## orthorhombic calcium hafnate (space group Pnma, No. 62)
r²SCAN, at 300 K with vibrations results
equilibrium volume at 300 K (r2SCAN + phonons): 12.83 Å3/atom

## Fe3NiP4 (space group Pm)
r²SCAN, at 300 K with vibrations results
equilibrium volume at 300 K (r2SCAN + phonons): 11.69 Å3/atom

## olivine-type beryllium aluminate
r²SCAN, at 300 K with vibrations results
equilibrium volume at 300 K (r2SCAN + phonons): 8.23 Å3/atom
measured: volume 8.14 Å³/atom (diffraction)

## tetragonal Ni8Si (space group I4/mmm, No. 139)
r²SCAN, at 300 K with vibrations results
equilibrium volume at 300 K (r2SCAN + phonons): 10.58 Å3/atom

## chalcopyrite ZnSnP2 (space group I-42d)
r²SCAN, at 300 K with vibrations results
equilibrium volume at 300 K (r2SCAN + phonons): 22.77 Å3/atom

## defect chalcopyrite manganese thiogallate
r²SCAN, at 300 K with vibrations results
equilibrium volume at 300 K (r2SCAN + phonons): 22.05 Å3/atom
measured: MnGa2S4 (C2/c): volume 20.77 Å³/atom (diffraction)

## geikielite (magnesium titanate)
r²SCAN, at 300 K with vibrations results
equilibrium volume at 300 K (r2SCAN + phonons): 10.36 Å3/atom
measured: volume 10.26 Å³/atom (diffraction)

## Cu2MnAl Heusler alloy
r²SCAN, at 300 K with vibrations results
equilibrium volume at 300 K (r2SCAN + phonons): 13.07 Å3/atom
measured: volume 13.17 Å³/atom (diffraction)